BiW3Se6 [P-6m2] / r2SCAN, with independent particles / film's extinction coefficient k at 365 nm: 1.90 / film's refractive index n at 365 nm: 2.92
LaFe4P12 [Im-3] / r²SCAN / shear modulus: 130 GPa / Young's modulus: 309 GPa
Pb2Ta2O7 [Cmc21], temperature: 300 / Boltzmann equation in r2SCAN / mean lattice thermal conductivity at 300 K by the Boltzmann equation in r2SCAN: 1.85 W/(m K) / lattice thermal conductivity in its worst direction at 300 K by the Boltzmann equation in r2SCAN: 1.30 W/(m K) / ratio of the best direction's lattice thermal conductivity to the worst's at 300 K by the Boltzmann equation in r2SCAN: 2.19 / mean width of the phonons, as a share of their frequency, in r2SCAN at 300 K: 4.7 % / share of the lattice thermal conductivity that is tunnelling between modes in r2SCAN at 300 K: 34 %
TlAgBi2SnSe2S3 [R3m] / r2SCAN+rVV10 / volume: 25.4 Å³ per atom
Si2TeS3(1 1 0) surface [C2] / r²SCAN / surface energy: 0.59 J/m²
LaCu3Ga4O12 [Im-3] / r2SCAN+U / formation energy: -1.79 eV per atom
Co2Ga3 [P-3m1] / r²SCAN / ratio of the second-greatest to the greatest of the three principal plasma energies: 1 / share of sunlight that a flat surface absorbs: 47 % / transmittance of daylight through a film 10 nm thick: 39 % / plasmonic quality −ε1/ε2 at 555 nm: 0.00 / reflectance at 555 nm: 38 % / contrast of the reflectance between polarisations at 555 nm: 3 points
Sc6RuSe2 [P-62m] / GGA-PBEsol / shear modulus: 42 GPa / Young's modulus: 107 GPa
ZrGe2O6 [P42/mnm] / r²SCAN / electronic permittivity by r2SCAN: 4.36
FeVO4 [C2/m] / a learned potential, harmonic, on a structure that the potential relaxed and DFT didn't / lowest optical phonon at Γ (negative if imaginary) by a learned potential: 76 cm⁻¹ / highest phonon at Γ without the LO shift by a learned potential: 931 cm⁻¹ / lowest phonon among the waves that double the cell (negative if imaginary) by a learned potential: 58 cm⁻¹ / most imaginary phonon (negative, or 0 if there is none) by a learned potential: 0 cm⁻¹ / top of the phonon spectrum by a learned potential: 1007 cm⁻¹ / mean phonon frequency by a learned potential: 393 cm⁻¹
LaGdCuTiO6 [P21] / r2SCAN+U, with HSE06's ε∞ / static dielectric constant: 41.8
ScGa2RhO6 [P-3m1] / G0W0 with spin-orbit coupling / computed band gap: 3.11 eV
Gd3Mg2AlSi2O12 [I41/acd] / r²SCAN (remark: the magnetic order is undecided) / largest atomic moment: 6.88 μB / magnetisation: 0.00 T / lead of parallel spins over the best other order: -1 meV per magnetic atom
LaCoBN [P4/nmm], spin-orbit: if heavy / r2SCAN with the coupling to phonons / Sommerfeld coefficient γ in r2SCAN, with any correction for spin-orbit coupling: 2.14 mJ/(mol K²)
SnGeO4 [Cmmm] / HSE / formation energy: -1.64 eV per atom
Mg4B6O13 [I-43m] / r²SCAN / shear modulus: 93 GPa / Young's modulus: 238 GPa
SbTe4(1 1 3) surface [C2/m] / r2SCAN+rVV10 / surface energy: 0.31 J/m²
CdInGaSnP4 [I-4] / HSE06+D3 / computed band gap: 1.76 eV
WRuB4(1 0 2) surface [Pmma] / r²SCAN / surface energy: 3.32 J/m²
Li2Mg12ScAlO16 [P4/mmm] / r2SCAN+rVV10 / bulk modulus: 162 GPa
rhombohedral NdOF [R-3m] / r2SCAN+rVV10 / density: 6.70 g/cm³ / energy above competing phases: -53 meV/atom; vs experiment: NdOF (phase not stated): density 6.69 g/cm³
Sc7Ti2TaN10 [P2/m] / r²SCAN / width of the clear window above the lowest plasmon: 0.00 eV / width of the hyperbolic range of photon energy: 0.00 eV / chroma C*: 26 / lightness L*: 42 / redness a*: 20 / yellowness b*: -16
BiCoRh2O5 [Cmcm] / r2SCAN+U / formation energy: -0.92 eV per atom
kesterite Ag2CdSnSe4, temperature: 300, bands: hse06, carriers: holes, doping: 19 / AMSET without the carriers' screening of phonons (r2SCAN's bands fitted to HSE06's, with spin-orbit coupling) / Seebeck coefficient with 10¹⁹ holes per cm³ at 300 K by AMSET: 278 μV/K / peak power factor with holes at 300 K by AMSET: 8.0 μW/(cm K²) / peak power factor with holes at 300 K by AMSET along the best axis: 8.2 μW/(cm K²) / ratio of the best axis's peak power factor with holes at 300 K by AMSET to the worst axis's at that doping: 1.1 / peak figure of merit with holes at 300 K for an assumed lattice: 0.18
LuCdF5 [Cc] / PBE0 / computed least direct gap: 7.29 eV / density: 6.99 g/cm³ / energy above competing phases: 8 meV/atom
Hf3TiNi2 [Fd-3m] / r²SCAN / Fermi velocity: 2.22 10⁵ m/s
Cu4Ti11S24 [R-3] / r²SCAN / magnetic moment: 0.00 μB per atom
Ir2Al3 [P-4c2], (102) surface / r²SCAN / surface energy: 1.50 J/m²
AlGePN4 [I212121], temperature: 300 / Boltzmann equation in r2SCAN / mean lattice thermal conductivity in r2SCAN at 300 K: 72.1 W/(m K) / lattice thermal conductivity in its worst direction at 300 K by the Boltzmann equation in r2SCAN: 64.38 W/(m K) / ratio of the best direction's lattice thermal conductivity to the worst's at 300 K by the Boltzmann equation in r2SCAN: 1.19 / mean width of the phonons, as a share of their frequency, at 300 K by the Boltzmann equation in r2SCAN: 0.29 % / share of the lattice thermal conductivity that is tunnelling between modes at 300 K by the Boltzmann equation in r2SCAN: 0.25 %
InPbBi [I41md] / r2SCAN+rVV10 / magnetic moment: 0.00 μB per atom
chalcopyrite ZnGeP2 [I-42d], start: r²SCAN / GW (G0W0 from r2SCAN) / computed band gap: 2.00 eV; vs experiment: band gap 2.0 eV (single crystal, absorption edge and electroreflectance)
Rb3MgTiBr9 [P-31m] / r²SCAN / formation energy: -1.75 eV per atom